Simulation summary

crystal; space group; system; functional; remark; result; experiment
ordered Cd₀.₅Hg₀.₂₅Zn₀.₂₅Te; P4̄m2; -; GGA-PBEsol; doubtful: the gap is so narrow that the bands may be inverted; harmonic average of the effective mass of holes over crystal directions 0.076 m_e; -
MgCaZn₃Te₅; Imm2; -; r²SCAN; -; "lowest optical-branch frequency at the BZ center (negative for an imaginary mode) 20.36 1/cm; average high-frequency dielectric constant 6.316; orientationally averaged refractive index in the long-wavelength limit 2.513"; -
Hf₂SiPTe₂; P4̄m2; -; r2SCAN+D3(BJ); -; volume per atom 22.1 Å³ per atom; -
zinc telluride; P6₃/mmc; -; r2SCAN+SOC; -; volume per atom 23.7 Å³ per atom; ZnTe (F-43m): volume = 28.22 Å³/atom (diffraction)
RbKO; F4̄3m; -; GGA-PBEsol; -; "index of refraction n for 193 nm light 1.577; imaginary part of the refractive index at 193 nm 0.885; orientationally averaged refractive index in the long-wavelength limit 1.844; birefringence n_∥ − n_⊥ relative to the optic axis 0.000"; -
Au₅Pb; R32; -; AM05; -; electronic density of states near the Fermi level (within about 0.2 eV) 0.280 states/eV per atom; -
Pb₃ZnS₄; Amm2; -; r²SCAN; -; E_form -0.60 eV per atom; -
HfPd₅; Cmmm; lattice fixed to that of VPd₅; DFT-LDA; -; electronic density of states near the Fermi level (within about 0.2 eV) 0.463 states/eV per atom; -
SrRu₂O₆; P3̄1m; -; MACE-MPA-0 (machine-learned potential); -; E_form -1.60 eV per atom; -
AuZn₂AlTe₄; I4̄2m; -; HSE; -; calculated E_g 1.64 eV; -
PdInSn; F4̄3m; -; DFT-LDA; -; lowest optical-branch frequency at the BZ center (negative for an imaginary mode) 132.7 1/cm; -
In₂AlN₃; Fmm2; -; PET-OMAD-S (machine-learned potential); -; lowest optical-branch frequency at the BZ center (negative for an imaginary mode) -219.1 1/cm; -
GaAlO₃; P2₁/m; lattice fixed to that of ScAlO₃; HSE; -; lowest optical-branch frequency at the BZ center (negative for an imaginary mode) 99.74 1/cm; -
ordered Mg₀.₂₅Cd₀.₂₅Zn₀.₅Te₀.₇₅S₀.₂₅; Cm; -; GGA-PBEsol; doubtful; "average high-frequency dielectric constant 7.721; orientationally averaged refractive index in the long-wavelength limit 2.779"; -
Cu₃Al₅; Fmm2; lattice fixed to that of Ag₃Al₅; BLYP; -; electronic density of states near the Fermi level (within about 0.2 eV) 0.388 states/eV per atom; -
ordered In₀.₅Ga₀.₅Se; P2₁/m; -; r2SCAN+SOC; -; E_form -0.53 eV per atom; -